Formula & Symmetry & Theory & Result & experiment \\
\hline
RaS·8H2O & P4 & r2SCAN+rVV10 & formation energy -1.14 eV/atom & - \\
Cr4Pt3Ge & No. 139 & GGA-PBE & magnetic moment 0.00 μB/atom & - \\
BaPb2O4 & C2/m & r²SCAN & density 8.26 g/cm³; energy above competing phases 93 meV/atom; cohesive energy 4.35 eV/atom & - \\
CdFe2S4 & No. 82 & r²SCAN & density 3.70 g/cm³; energy above competing phases 31 meV/atom; cohesive energy 3.76 eV/atom & - \\
Cs4NiPtAs4 & C2/m & r²SCAN & magnetic moment 0.00 μB/atom & - \\
Mg5Ni3Mn2O9 & No. 123 & r²SCAN & magnetic moment 0.00 μB/atom & - \\
stillwellite-type BaBPO5 & - & r²SCAN & volume 12.9 Å³/atom & volume 12.77 Å³/atom (diffraction) \\
TlGaO2 & I-42d & r²SCAN & magnetic moment 0.00 μB/atom & - \\